Simulation summary

Crystal	Case	Functional	Volume [Å³ per atom]	experiment
L12-ordered Au3Cu	+1% biaxial strain parallel to (111)	GGA-PBEsol	16.0	unstrained Au3Cu (Pm-3m): volume = 15.76 Å³/atom (diffraction)